Computed values

| compound | space group | case | theory | result | experiment |
|---|---|---|---|---|---|
| TiMoPtAl | Pmmm | - | rSCAN | average DOS within approximately ±0.2 eV of the Fermi level 0.815 states/eV per atom; mean carrier speed at the Fermi energy 3.257 10⁵ m/s | - |
| Y4AsTe3 | Cmmm | - | HSE03 | average DOS within approximately ±0.2 eV of the Fermi level 0.381 states/eV per atom | - |
| W3TiCN3 | P4mm | - | r²SCAN | average DOS within approximately ±0.2 eV of the Fermi level 0.434 states/eV per atom | - |
| ScRhAu2 | P4/mmm | +3% uniaxial strain along [110], other dimensions held | r²SCAN | average DOS within approximately ±0.2 eV of the Fermi level 0.140 states/eV per atom; strain energy 8.844 meV atom⁻¹; applied uniaxial stress (σ > 0 for tension) 5.471 GPa | - |
| ZrCuZn2 | F-43m | with the lattice vectors of ZrAuZn2 | LDA | average DOS within approximately ±0.2 eV of the Fermi level 0.377 states/eV per atom; mean carrier speed at the Fermi energy 6.226 10⁵ m/s | - |
| NbVRuC | P-6m2 | - | SCAN+rVV10 | average DOS within approximately ±0.2 eV of the Fermi level 0.647 states/eV per atom | - |
| NbIrCo2 | P4/mmm | +1.6% equibiaxial strain in (110) | HSEsol | average DOS within approximately ±0.2 eV of the Fermi level 0.313 states/eV per atom; mean carrier speed at the Fermi energy 5.383 10⁵ m/s; strain energy 12.25 meV atom⁻¹; average in-plane stress (tensile positive) 9.715 GPa | - |
| WNb | Fd-3m | - | r2SCAN+rVV10 | average DOS within approximately ±0.2 eV of the Fermi level 0.684 states/eV per atom; mean carrier speed at the Fermi energy 6.915 10⁵ m/s | - |
| CuHf2Bi3 | P-4m2 | - | r²SCAN | average DOS within approximately ±0.2 eV of the Fermi level 0.551 states/eV per atom | - |
| Pd2CuSn4 | R-3m | - | r²SCAN | average DOS within approximately ±0.2 eV of the Fermi level 0.351 states/eV per atom | - |
| beta-MnB | - | -1% equibiaxial strain in (100) | HSE06 | average DOS within approximately ±0.2 eV of the Fermi level 0.260 states/eV per atom; spin polarization P close to the Fermi level -17.97 %; largest local spin magnetic moment μ_spin 3.305 Bohr magnetons | - |
| ScAgCuMg | F-43m | - | vdW-DF-cx | average DOS within approximately ±0.2 eV of the Fermi level 0.678 states/eV per atom; mean carrier speed at the Fermi energy 5.095 10⁵ m/s | - |
| CoB | Pnma | - | TM | average DOS within approximately ±0.2 eV of the Fermi level 0.219 states/eV per atom | - |
| BaRuZnGe2 | I-4m2 | - | r²SCAN | average DOS within approximately ±0.2 eV of the Fermi level 0.571 states/eV per atom; direction-averaged Drude plasma frequency 3.895 eV; ħω_p,ab 4.607 eV; bare c-axis plasma frequency ωp,c 1.752 eV; orientationally averaged ρλ figure of merit 16.68 10⁻¹⁶ Ω m²; resistivity–mean free path product in the basal plane 12.28 10⁻¹⁶ Ω m² | - |
| LaRu2Ge2 | I4/mmm | on the lattice of LaCo2Ge2 | WC | average DOS within approximately ±0.2 eV of the Fermi level 0.591 states/eV per atom | - |
| AgYSn2 | P4/mmm | - | SCAN | average DOS within approximately ±0.2 eV of the Fermi level 0.421 states/eV per atom | - |
| HgS | Fm-3m | with the lattice vectors of PbS | LAK | average DOS within approximately ±0.2 eV of the Fermi level 0.664 states/eV per atom; mean carrier speed at the Fermi energy 3.382 10⁵ m/s | - |
| YCoZnAl2 | I4mm | - | M11-L | average DOS within approximately ±0.2 eV of the Fermi level 0.707 states/eV per atom | - |
| Ti2Co3 | I4/mmm | on the lattice of Fe2Co3 | r²SCAN | average DOS within approximately ±0.2 eV of the Fermi level 0.556 states/eV per atom; spin polarization P close to the Fermi level 12.96 %; largest local spin magnetic moment μ_spin 1.376 Bohr magnetons | - |
| La2Ge2Te | R-3m | - | GAM | average DOS within approximately ±0.2 eV of the Fermi level 0.529 states/eV per atom | - |
| Mo6PtIr | Pm-3 | - | r²SCAN | average DOS within approximately ±0.2 eV of the Fermi level 1.214 states/eV per atom | - |
| HfZrMoPd | P4mm | - | HSE06 | average DOS within approximately ±0.2 eV of the Fermi level 0.530 states/eV per atom; mean carrier speed at the Fermi energy 4.733 10⁵ m/s | - |
| Ti3Ir2NiGa3 | P-62m | - | r2SCAN+rVV10 | average DOS within approximately ±0.2 eV of the Fermi level 0.209 states/eV per atom | - |
| HfGa5 | Cmmm | on the lattice of HfAl5 | r²SCAN | average DOS within approximately ±0.2 eV of the Fermi level 0.420 states/eV per atom | - |
| Ca2RhNiGe2 | P-4m2 | - | HISS | average DOS within approximately ±0.2 eV of the Fermi level 0.628 states/eV per atom; elastic modulus C11 126.5 GPa; elastic modulus C12 17.63 GPa; elastic modulus C13 49.76 GPa; elastic modulus C33 93.64 GPa; elastic modulus C44 37.59 GPa | - |
| Mg2Co3Ga | R-3m | +1% equibiaxial strain in (0001) | AM05 | average DOS within approximately ±0.2 eV of the Fermi level 0.975 states/eV per atom; spin polarization P close to the Fermi level -56.81 %; largest local spin magnetic moment μ_spin 1.320 Bohr magnetons | - |
| PdAuZn | Cm | -1.5% biaxial strain in the (001) plane | HSEsol | average DOS within approximately ±0.2 eV of the Fermi level 0.189 states/eV per atom; strain energy 5.169 meV atom⁻¹; average in-plane stress (tensile positive) -3.640 GPa | - |
| D03 Fe3Ge | - | +1.2% [111] uniaxial strain | HSE06 | average DOS within approximately ±0.2 eV of the Fermi level 0.455 states/eV per atom; spin polarization P close to the Fermi level -52.28 %; largest local spin magnetic moment μ_spin 2.985 Bohr magnetons; strain energy -14.07 meV atom⁻¹; applied uniaxial stress (σ > 0 for tension) -4.846 GPa | unstrained Fe3Ge (Pm-3m): ordered moment = 2.2 μB (for Fe, by magnetisation measurements) |
| Sc3Se2O2 | C2/m | - | optB88-vdW | average DOS within approximately ±0.2 eV of the Fermi level 0.301 states/eV per atom | - |
| ZrMo2AlN4 | P3m1 | - | HSE06 | average DOS within approximately ±0.2 eV of the Fermi level 0.298 states/eV per atom | - |
| Y5Mg | P-6m2 | with the lattice vectors of Ca5Mg | r2SCAN+SOC | average DOS within approximately ±0.2 eV of the Fermi level 2.082 states/eV per atom | - |
| CaAgIn | I4/mmm | - | r²SCAN | average DOS within approximately ±0.2 eV of the Fermi level 0.371 states/eV per atom; direction-averaged Drude plasma frequency 4.493 eV; ħω_p,ab 5.356 eV; bare c-axis plasma frequency ωp,c 1.787 eV; orientationally averaged ρλ figure of merit 18.66 10⁻¹⁶ Ω m²; resistivity–mean free path product in the basal plane 13.05 10⁻¹⁶ Ω m² | - |